According to DFT-PBEsol, a neutral C vacancy in HfC (I4/mmm) (under +1% of biaxial strain in the (001) plane, 32-atom cell, Hf-rich) has an energy of formation of -0.66 eV. According to DFT-r2SCAN, ordered CuBr0.75Cl0.25 (P-43m) has an isotropic aggregate VP of 3.610 km/s, a transverse elastic wave velocity in the polycrystal of 1.478 km/s and a ΘD (elastic) of 178.5 K. According to HSE06@PBE, a two-dimensional crystal of ordered InSe0.5S0.5 (R3m) (2-layer-thick film) (remark: doubtful) has an electron affinity of 4.65 eV. According to DFT-PBE, ZrCrN2 (P-6m2) has a calculated energy gap of 0.00 eV. At the DFT-PBEsol level, the neutral point defect V_N (site 1 of 4) in AlB5N6 (R3) (supercell of 48 atoms) shows a calculated largest energy gap near the Fermi level of 2.250 eV and a calculated occupied-unoccupied gap of 0.166 eV. According to MACE-MPA-0 (machine-learned potential), the (110) surface plane of NiVSi (F-43m) (film 3.8 angstroms in thickness) has a γ_surf of 1.82 J/m2. At the r2SCAN+rVV10 level, the point defect Sb_W in ordered W0.5Mo0.5SSe (P-6m2) (site fraction 1/4) (remark: doubtful) shows a net magnetic moment of the simulation cell (spin only) of 0.076 Bohr magnetons and a largest single-site spin moment (m_max) of 0.017 Bohr magnetons. According to DFT-HSE06, the (100) surface plane of ordered PbSe0.6Te0.4 (C2/m) (film 19.4 angstroms in thickness) has an IP of 5.03 eV. According to DFT-PBE, the (110) surface plane of chalcopyrite copper thiogallate (film 5.7 angstroms in thickness) has a γ_surf of 0.40 J/m2. Measurements on ZnTe (F-43m) find a band gap of 2.26 eV. At the DFT-HSE06 level, ZnTe (F-43m) shows a calculated energy gap of 2.15 eV. At the DFT (LDA) level, the neutral point defect V_Ga (next to 3 Bi and 1 Sb) in Ga2SbBi (R3m) (supercell of 28 atoms) shows an average DOS within approximately ±0.4 eV of the Fermi level of 0.292 states/eV per atom. At the PBEsol+D3(BJ) level, the point defect P_O in a sheet of tin(IV) oxide (SnO2) (x_P = 7.14%) shows a net magnetic moment of the simulation cell (spin only) of 1 Bohr magnetons and a largest single-site spin moment (m_max) of 0.596 Bohr magnetons.